At the PET-MAD-S 1.6 (machine-learned potential) level, CuAu5 (Pmmm, #47) shows an E_f of 0.0 eV atom⁻¹.
At the PBEsol level, rock-salt lead selenide (-2.4% biaxial strain in the (110) plane) (remark: without LO-TO splitting) shows a highest-frequency Γ mode without LO–TO splitting of 82 cm-1. As measured, unstrained PbSe (NaCl type, Fm-3m) has a zone-centre TO phonon of 44 cm⁻¹ (77 K).
According to PET-MAD-S 1.6 (machine-learned potential), InTi2Hf (P4/mmm, #123) has a compression modulus of 98 GPa.
According to MS-B86bl, SnAuSb (F-43m, #216) (remark: doubtful) has an electronic density of states near the Fermi level (within about 0.2 eV) of 0.342 states/eV per atom.
At the PET-MAD-S 1.6 (machine-learned potential) level, B2 MgAu (Pm-3m, #221) shows a maximum zone-centre phonon frequency ω_max of the modelled cell of 258.4 cm-1.
According to N12, SrTiIrIn (F-43m) (remark: doubtful) has an electron band mass of 1.30 m_e.
At the PET-MAD-S 1.6+D3(BJ) (machine-learned potential) level, Bi2MgF8 (C2/m, #12) shows a volume of 14 Å³ per atom.
According to HSE06, ScCuSi (P63/mmc) (-1.6% biaxial strain in the (0001) plane) has a minimum optical phonon frequency ω_min at the Γ point (imaginary modes negative) of -144.8 cm-1.
At the LDA level, CuRh (P4/nmm, #129) shows an E_f of 0.0 eV atom⁻¹.
According to SevenNet-0 (machine-learned potential), MnTi2B2 (Cmmm, #65) has a volume of 10 Å³ per atom.
According to r²SCAN, silver (+3% biaxial strain in the (111) plane) has a volume of 18 Å³ per atom. In the lab, unstrained Ag (Fm-3m) shows a volume of 16.87 Å³/atom (diffraction).
At the r2SCAN+D3(BJ)-ATM level, TiLuNO2 (I2_12_12_1, #24) shows an E_f of -3.0 eV atom⁻¹.
At the MS1 level, NiPdSb (F-43m, #216) (on the lattice of AuNiSb) shows a net magnetization of 0.0 μB/atom.
At the WC level, BiMgBaF (P4/nmm, #129) shows a volume of 26 Å³ per atom.
At the HSE06 level, IrV2Ti2 (I4/mmm, #139) shows a volume of 14 Å³ per atom.
At the PET-OMat-S (machine-learned potential) level, Ni2PdHfGe2 (P4mm, #99) shows a shear modulus (VRH average) of 38.18 GPa, a VRH-averaged elastic modulus E of 105.7 GPa, an elastic stiffness coefficient c11 of 181.1 GPa, an elastic stiffness coefficient c12 of 120.3 GPa, an elastic stiffness coefficient c13 of 139.6 GPa and an elastic stiffness coefficient c33 of 223.2 GPa.
At the PET-OMat-S (machine-learned potential) level, MgHg3SeTe2S (Pm) (on the lattice of MgCd3SeTe2S) (remark: without LO-TO splitting) shows a highest-frequency Γ mode without LO–TO splitting of 334 cm-1.
According to PBEsol, alpha-TeO2 (P41212) has an E_f of -1.1 eV atom⁻¹. Measurements on it find a formation enthalpy of -77.58 kcal/mol (291 K).
At the PET-MAD-S 1.6 (machine-learned potential) level, Tl2YLaTe4 (P2/m, #10) shows a shear modulus (VRH average) of 17.30 GPa, a VRH-averaged elastic modulus E of 43.17 GPa, a maximum zone-centre phonon frequency ω_max of the modelled cell of 152.7 cm-1, a Hill-averaged Poisson ratio of 0.248, a polycrystalline longitudinal sound velocity of 2.822 km s⁻¹ and a vt (polycrystal) of 1.634 km s⁻¹.
According to MACE-MPA-0 (machine-learned potential), CaSrO2 (I4_1/amd, #141) (-1.5% uniaxial strain along [110]) has a volume of 16 Å³ per atom.
At the rVV10 level, HfZrS2Te2 (P-3m1) (+1.5% biaxial strain in the (0001) plane) shows a volume of 27 Å³ per atom.
According to MACE-MPA-0 (machine-learned potential), AgNi2Cr (P4/mmm, #123) has a shear modulus (VRH average) of 62.61 GPa, a VRH-averaged elastic modulus E of 164.0 GPa, an elastic stiffness coefficient c11 of 251.7 GPa, an elastic stiffness coefficient c12 of 59.96 GPa, an elastic stiffness coefficient c13 of 119.6 GPa and an elastic stiffness coefficient c33 of 188.7 GPa.
According to r²SCAN, ZrHfGe2As2 (P4mm, #99) (remark: without LO-TO splitting) has a highest-frequency Γ mode without LO–TO splitting of 230 cm-1.
According to HSE06, In2S2Se (Cc) has an electron band mass of 0.22 m_e.
At the r2SCAN+rVV10 level, Ti2Sn2PtS10 (P-3m1) (remark: without LO-TO splitting) shows a highest-frequency Γ mode without LO–TO splitting of 385 cm-1.
At the SCAN level, ScRbO2 (I-42d, #122) shows an electron band mass of 0.46 m_e.
At the r2SCAN+SOC level, L21 AlCo2Ti shows a net magnetization of 0.2 μB/atom. Experiment gives it a saturation moment per atom of 0.1875 μB (5 K, SQUID magnetometry).
According to r²SCAN, WMoGe2Si2 (Cmmm, #65) has a calculated density of 9.362 g/cm³, a ⟨dNN⟩ of 2.620 Å, an a-axis length of 4.624 Å, a lattice constant b of 8.002 Å, a c-axis length of 4.614 Å and an average distance from the Mo site to its 10 nearest neighbors of 2.665 Å.
At the PBEsol level, CuNiYSi2 (I-4m2, #119) shows a bulk resistivity × MFP, c direction of 8.338 10⁻¹⁶ Ω m².
According to PBEsol, cotunnite-type ZrO2 (Pnma) has a maximum zone-centre phonon frequency ω_max of the modelled cell of 678.0 cm-1.
At the PBEsol level, NiBa3O4 (R-3c, #167) (+2.4% uniaxial strain along [11-20]) shows a max. atomic spin moment ms of 1.235 Bohr magnetons, an E(ε) − E(0) of 3.161 meV/atom and an applied uniaxial stress (σ > 0 for tension) of 2.278 GPa.
According to PBEsol, AlGa2Cu2 (P-3m1, #164) has a calculated energy gap of 0.0 eV.